Sr4In2N (Cmmm) by r2SCAN => energy of formation -0.6 eV per atom
KVO2F2 (P21), no spin by r²SCAN+rVV10 => energy of formation -2.9 eV per atom
PtTl2 (I4/mcm) by PBEsol => energy of formation -0.1 eV per atom
BaPoO3 (Pnma) by r²SCAN+rVV10 => energy of formation -2.0 eV per atom
ZrGeTe3Se (P21/m) by r²SCAN+rVV10 => energy of formation -0.7 eV per atom
LiBeP (P63mc) by PBEsol => energy of formation -0.6 eV per atom
TbInTa2O8 (P2) by r2SCAN => energy of formation -3.1 eV per atom
monoclinic gallium(III) sulfide by r²SCAN+rVV10 => energy of formation -0.8 eV per atom [experiment: formation enthalpy = -1.07 eV/atom (298 K, thermochemical tables)]
K3Nb3W2O15 (Cmm2) by r2SCAN => energy of formation -2.6 eV per atom
V2ReTc (Fm-3m) by r2SCAN => energy of formation -0.4 eV per atom
Na2CaZrF8 (I-4) by r2SCAN => energy of formation -3.8 eV per atom
TaV2Os (Fm-3m) by r2SCAN => energy of formation -0.3 eV per atom